Simulation summary

optB86b-vdW run on monoclinic Sc2MoAl2Ga (space group C2/m, #12) (remark: doubtful: it includes the strain energy of another functional's geometry) finished: excess enthalpy over a mechanical mixture of R-3m Sc2MoAl3 and R-3m Sc2MoGa3 = -6.760 meV/atom
PBEsol run on Cu4SnSb (space group R-3m) finished: wavenumber of the lowest-lying optical phonon at the Brillouin zone centre (negative if imaginary) = 28.87 cm-1
r2SCAN+SOC run on Au2Pd2SnSb (space group R3m) finished: average volume per atom = 21 A^3/atom
vdW-DF2 run on Rb2PdF6 (space group P-3m1) finished: average volume per atom = 17 A^3/atom; vs lab value: Rb2PdF6 (Fm-3m): volume = 17.48 Å³/atom (diffraction)
PBEsol run on Os3As2 (space group P-3m1) finished: average volume per atom = 15 A^3/atom
SevenNet-0 (machine-learned potential) run on rhombohedral SrBa3S4 (space group R-3m, #166) finished: bulk elastic modulus = 42 GPa
HSE03 run on trigonal Ti2WC2Si (space group P3m1, #156) finished: average volume per atom = 12 A^3/atom
LDA run on rhombohedral Hg7Se4Te3 (space group R3m, #160), using the Pb7Se4Te3 cell parameters finished: N(E) within ~0.4 eV of E_F = 0.145 states/eV per atom